At the hybrid DFT (HSE06) level, tetragonal RuZrPb2O6 (P4mm) (at 8 GPa) shows a calculated band gap of 0.00 eV.
At the DFT (PBE) level, orthorhombic Zr2LaNaO6 (Amm2) shows a calculated band gap of 3.47 eV.
According to DFT (PBE), hcp copper (P63/mmc) (+2.4% (11-20) biaxial strain) has a calculated band gap of 0.00 eV. In experiments on unstrained Cu (phase not stated), the band gap is 0 eV (a metal, no gap).
At the DFT-LDA level, trigonal PtNbSe2Te2 (P3m1) shows a calculated band gap of 0.00 eV.
At the DFT-LDA level, hexagonal SbNbTe4 (P-6m2) (at 4 GPa) shows a calculated band gap of 0.00 eV.
At the DFT (PBEsol) level, trigonal BiInAg5O6 (P312) shows a calculated band gap of 0.00 eV.
At the DFT (r2SCAN) level, trigonal Al3As2Sb (P3m1) ((11-20)-plane biaxial strain: -4.5%, cell clamped out of plane) shows a calculated band gap of 0.51 eV.
At the DFT-LDA level, orthorhombic AlGaNAs (Pmm2) shows a calculated band gap of 0.00 eV.
According to HSE06@PBE, GaAlO3 (R-3) has a calculated band gap of 5.87 eV. As measured, GaAlO3 (alloy, R-3c) has a band gap of 6.45 eV (film, XPS energy-loss onset).
At the DFT (PBEsol) level, Pb2ZrSnSe6 (Cm) (+0.75% shear strain between [100] and [010]) shows a calculated band gap of 0.61 eV.
At the DFT (r2SCAN) level, CuPt-ordered In2PAs (R3m) shows a calculated band gap of 0.56 eV.
At the vdW-DF-cx level, monoclinic Ni2PtCoSi4 (Pm) (uniaxial [001] strain of +2%) shows a calculated band gap of 0.00 eV.
At the DFT (PBEsol) level, monoclinic Zn2Ga2InAlO8 (Pm) (uniaxial [100] strain of -0.5%) shows a calculated band gap of 1.47 eV.
According to revTPSS, hexagonal WHfN2 (P-6m2) (uniaxial [0001] strain of +2.4%) has a calculated band gap of 0.00 eV.
At the AM05 level, a sheet of CoTe2 (-1% biaxial strain in its plane) shows a calculated band gap of 0.00 eV.
At the GW (G0W0@PBE) level, Ga3AlN4 (P3m1) (at 5 GPa) shows a calculated band gap of 3.82 eV. Experiment gives Al0.25Ga0.75N (alloy, amorphous) an optical gap of 4.1 eV (film, from transmission cutoff near 300 nm, UV-visible transmission).
At the HSE03 level, tetragonal AlCeSrO4 (I4mm) shows a calculated band gap of 0.00 eV.
At the vdW-DF2 level, monoclinic zinc metasilicate (C2/m) ((010)-plane biaxial strain: -2.4%, cell clamped out of plane) shows a calculated band gap of 2.94 eV.
According to optB88-vdW, monoclinic Sn4S5Se3 (Pm) has a calculated band gap of 0.62 eV. In experiments on SnS1.25Se0.75 (alloy, P-3m1), the optical gap is 1.71 eV (300 K, piezoreflectance).
At the DFT (PBE) level, cubic cadmium aluminate (Fd-3m) (at the lattice parameters of ZnAl2O4) shows a calculated band gap of 3.25 eV.
According to DFT (PBEsol), orthorhombic Al4As3Sb (Amm2) has a calculated band gap of 0.69 eV.
According to optB88-vdW, SnMoS4 (P-6m2) (at 0.5 GPa) (remark: doubtful: the gap is so narrow that the bands may be crossed or inverted) has a calculated band gap of 0.04 eV.
According to optB88-vdW, monoclinic Zn2CdSSe2 (Cm) has a calculated band gap of 0.85 eV.
At the PBE+SOC level, a two-dimensional (2D) nanosheet of WNbTe4 shows a calculated band gap of 0.00 eV.